{"compound": "cobalt diphosphide", "space_group": "P21/c, #14", "method": "rVV10", "cell length a [Å]": 5.605, "lattice constant b [Å]": 5.606, "c-axis length [Å]": 5.671, "∠(a, c) [°]": 114.04, "expt.": "a = 5.55, b = 5.54, c = 5.61 Å (powder, on the paper's own axes)"}
{"compound": "Sc2Co", "space_group": "I4/mcm", "method": "PBE0", "cell length a [Å]": 6.405, "c-axis length [Å]": 5.745, "expt.": "a = 6.375, c = 5.616 Å (CuAl2 type)"}
{"compound": "SmK3As2S8", "space_group": "C2/c, #15", "method": "r²SCAN+D4", "cell length a [Å]": 10.391, "lattice constant b [Å]": 18.739, "c-axis length [Å]": 8.804, "∠(a, c) [°]": 116.69}
{"compound": "TmPO4", "space_group": "I41/amd", "method": "r²SCANh", "cell length a [Å]": 6.787, "c-axis length [Å]": 5.937, "expt.": "a = 6.822, c = 5.98 Å (zircon, powder XRD)"}